Compound  Space group  Case  experiment  Method  Remark  Result
MnAlF5  Cmcm  AFM stacking of FM (001) layers  MnAlF5 (phase not stated): ordered moment = 4.05 μB (for Mn, 1.2 K)  GGA-PBEsol  -  largest spin moment on one atom 4.477 μB; energy relative to the ferromagnetic start 1.87 meV per Mn atom
CsNiCl3  P6_3/mmc  uniaxially strained by +2.4% along [0001]  unstrained CsNiCl3 (P63/mmc): ordered moment = 1.05 μB (for Ni, extrapolated to 0 K)  r2SCANh  -  largest spin moment on one atom 1.641 μB
NaGdSi2O6  P-1  -  -  PBE+U  -  largest spin moment on one atom 6.840 μB
MnFeBr6  R3  (0001)-plane biaxial strain: +3.6%  -  rev-vdW-DF2  -  largest spin moment on one atom 3.595 μB; energy relative to the unstrained cell 10.29 meV/atom; mean in-plane stress, positive in tension 1.707 GPa
Mn3Sb4O6F6  I-43m  -  -  PBE+U  -  largest spin moment on one atom 4.660 μB
Fe3Co2NbO8  C2  -  -  PBE+U  -  largest spin moment on one atom 4.260 μB
KFeS2  C2/c  -  ordered moment = 2.43 μB (powder, for Fe, neutron diffraction)  GGA-PBEsol  -  largest spin moment on one atom 2.469 μB
Hf2TiVO8  P-42m  constrained to the Hf2ZrTiO8 lattice  -  GGA-PBE  -  largest spin moment on one atom 0.962 μB
ilmenite-type MnSnO3  R-3  -  -  PBE+U  -  largest spin moment on one atom 4.599 μB
2H-BaMnO3  P63/mmc  spins alternating (0001) planes  BaMnO3 (P63/mmc): ordered moment = 1.31 μB (for Mn, 1.7 K, neutron powder diffraction)  LAK  -  largest spin moment on one atom 2.745 μB
CdMnSSe  Cm  (001)-plane biaxial strain: -1.5%  -  SCAN  -  largest spin moment on one atom 4.420 μB
AgNiVF6  P321  -  -  PBE+U  -  largest spin moment on one atom 1.920 μB
K2MgCrF6  I4/mmm  external pressure of 5 GPa  -  r²SCAN  -  largest spin moment on one atom 3.730 μB
Mn2AsCl  P4mm  -  -  MS2  -  largest spin moment on one atom 3.732 μB
ZrVBi3Sb  Pnnm  -  -  GGA-PBE  -  largest spin moment on one atom 1.340 μB
MnZnO2  P3m1  spins alternating (0001) planes  -  GGA-PBEsol  -  largest spin moment on one atom 4.319 μB; energy relative to the ferromagnetic start -3.04 meV per Mn atom
LiTi2Cr6O13  R-3  -  -  PBE+U  -  largest spin moment on one atom 3.100 μB
Li3CuCr2F12  P-3  -  -  r²SCAN  -  largest spin moment on one atom 2.600 μB
CrVO4-type PVO4  -  AFM stacking of FM (001) layers  PVO4 (Cmcm): ordered moment = 0.8 μB (for V, 2 K, neutron powder diffraction)  GGA-PBEsol  -  largest spin moment on one atom 1.755 μB; energy relative to the ferromagnetic start -36.39 meV per V atom
olivine-type MgCoSiO4  -  -  -  r²SCAN  -  largest spin moment on one atom 2.710 μB
La2VAlO6  P4/mmm  -  -  RPBE  doubtful  largest spin moment on one atom 1.542 μB
H2NiO2  P-3m1  initial symmetry C2/m  ordered moment = 2 μB (beta, brucite type, powder, for Ni, neutron diffraction)  DFT-LDA  -  largest spin moment on one atom 1.593 μB
In6Cr2PtO8  R-3m  -  -  PBE+U  -  largest spin moment on one atom 2.920 μB
EuCaHfTiO6  F-43m  -  -  GGA-PBE  -  largest spin moment on one atom 6.561 μB
MnVO4  Pmn2_1  -  -  HSE  -  largest spin moment on one atom 2.693 μB
K3Ni2F7  I4/mmm  -  -  PBE+U  -  largest spin moment on one atom 1.820 μB
rock-salt NiO  -  -  ordered moment = 1.8 μB (for Ni, antiferromagnetic)  LAK  not the ground state  largest spin moment on one atom 1.716 μB
ScNiBi  F-43m  constrained to the YNiBi lattice  -  GGA-PBEsol  -  largest spin moment on one atom 0.000 μB; Poisson's ratio (Hill average) 0.204; longitudinal speed of sound in a polycrystal 3.854 km/s; transverse speed of sound in a polycrystal 2.351 km/s; elastic Debye temperature 276.9 K
NiCuCd4  P6_222  -  -  GGA-PBE  -  largest spin moment on one atom 0.000 μB
Eu4SrSe5  C2/m  -  -  PBE+U  -  largest spin moment on one atom 6.730 μB
Ag2CoAl  P3m1  -  -  revTPSS  doubtful  largest spin moment on one atom 1.294 μB
Re2O4Cl5  P1  +1.5% biaxial strain in the (001) plane, other dimensions held  -  GGA-PBEsol  -  largest spin moment on one atom 0.719 μB